Calculated properties

Measurements on K3Nb3O6(BO3)2 (P31m) find a volume of 13.16 Å³/atom (diffraction). We ran DFT-PBE on K3Nb3O6(BO3)2 (P31m) and found that its volume is 13.7 Å³/atom. Experiment gives BiOCl (P4/nmm) a volume of 18.59 Å³/atom (diffraction). When tetragonal BiOCl (P4/nmm) is calculated with r²SCAN+rVV10, the volume is 18.6 Å³/atom. Experiment gives KAs4O6Br (P6/mmm) a volume of 17.91 Å³/atom (diffraction). We ran rev-vdW-DF2 on KAs4O6Br (P6/mmm) and found that its volume is 18.1 Å³/atom. When RbCrO$_{2}$ (R$\bar{3}$m) is calculated with DFT-r2SCAN, the volume is 13.0 Å³/atom. When U2Hf3Ga3 (P63/mcm) is calculated with DFT-r2SCAN, the volume is 20.7 Å³/atom. When GdRu$_{4}$Sn$_{4}$Sb$_{2}$ (I$\bar{4}$2m) is calculated with DFT-r2SCAN, the volume is 21.0 Å³/atom. We ran DFT-PBE on potassium hydrogen sulfide (KHS) (R3m) and found that its volume is 24.1 Å³/atom. As measured, NaFe2O3 (P-3m1) has a volume of 10.42 Å³/atom (diffraction). We ran DFT-r2SCAN on NaFe$_{2}$O$_{3}$ (P$\bar{3}$m1) and found that its volume is 10.3 Å³/atom.